Formula & Space group & Case & experimental value & Method & Remark & Result \\
\hline
HfTiSnO6 & P2_1/c & - & - & DFT-r2SCAN & - & shear modulus 84 GPa; E 220 GPa \\
ZrAuIn & F-43m & - & - & DFT-r2SCAN & - & enthalpy of formation -0.62 eV atom⁻¹ \\
PtSiS & Pbca & - & - & DFT-HSE06 & - & calculated minimum direct band gap 2.10 eV; density ρ 8.64 g/cm³; energy relative to competing phases 7 meV atom⁻¹ \\
OF2 & Aea2 & - & - & DFT-HSE06 & - & calculated minimum direct band gap 5.56 eV \\
ZrTe3 & Cmcm & - & ZrTe3 (P21/m): density = 6970 kg/m³ & r2SCAN+D4 & - & density ρ 6.87 g/cm³; energy relative to competing phases 191 meV atom⁻¹; density of states at the Fermi level 0.32 per eV per atom \\
delafossite PrCuO2 & - & - & - & r2SCANh & - & density ρ 5.57 g/cm³; energy relative to competing phases 19 meV atom⁻¹ \\
VCoP & F-43m & - & - & DFT-r2SCAN & - & calculated energy band gap 0.00 eV \\
TlPb6BiNiSi6O21 & R32 & - & - & DFT-HSE06 & - & calculated energy band gap 3.54 eV \\
TlIn3Te5 & R32 & - & - & r2SCAN+rVV10 & - & cell volume per atom 35.7 A^3/atom \\
ordered Sn0.5Ge0.5Se & R3m & - & - & DFT-r2SCAN & - & shear modulus 13 GPa; E 33 GPa \\
YOsGe & Pnma & - & - & DFT-r2SCAN & - & shear modulus 54 GPa; E 144 GPa \\
NaGa3Se5 & P2_1/c & - & - & r2SCAN+rVV10 & - & density ρ 4.17 g/cm³; energy relative to competing phases 66 meV atom⁻¹; E_coh per atom 3.43 eV atom⁻¹ \\
Ca2Nd2O3N & R-3m & (01-15) surface & - & DFT-r2SCAN & - & surface energy σ 1.10 J m⁻² \\
CsCuO & Cmcm & - & volume = 25.60 Å³/atom (diffraction) & r2SCAN+U & - & cell volume per atom 25.9 A^3/atom \\
Li2YZr2N4 & R-3m & - & - & DFT-r2SCAN & - & enthalpy of formation -1.60 eV atom⁻¹ \\
Ta3Mo3N4 & Cm & - & - & DFT-r2SCAN & - & density ρ 12.72 g/cm³; energy relative to competing phases 55 meV atom⁻¹; E_coh per atom 6.86 eV atom⁻¹; density of states at the Fermi level 0.27 per eV per atom \\
Ir2TiAl & I4/mmm & - & - & DFT-r2SCAN & the magnetic order is undecided & net magnetization 0.20 Bohr magnetons per atom \\
CaFeF5 & C2/c & - & - & r2SCAN+U & - & shear modulus 33 GPa; E 88 GPa \\
AgTe2 & P-3m1 & - & - & r2SCAN+D4 & - & max. eigenvalue of the ωp tensor 7.77 eV; ρλ product 11.1 10⁻¹⁶ Ω m²; ρλ along the best axis 9.3 10⁻¹⁶ Ω m²; ρ0λ along the worst transport axis 12.3 10⁻¹⁶ Ω m² \\
(11-20) AgInS2 surface & R-3m & - & - & DFT-r2SCAN & - & surface energy σ 0.40 J m⁻² \\
ZrTaC2 & R-3m & - & - & DFT-PBEsol & - & incompressibility 290 GPa \\
La3YSb4Te4 & Pm & - & - & r2SCAN+rVV10 & - & enthalpy of formation -1.44 eV atom⁻¹ \\
ThRu4As10P2 & Imm2 & - & - & DFT-r2SCAN & - & incompressibility 142 GPa \\
Pt2AlO6 & P42/mnm & - & - & DFT-r2SCAN & the magnetic order is undecided & net magnetization 0.08 Bohr magnetons per atom \\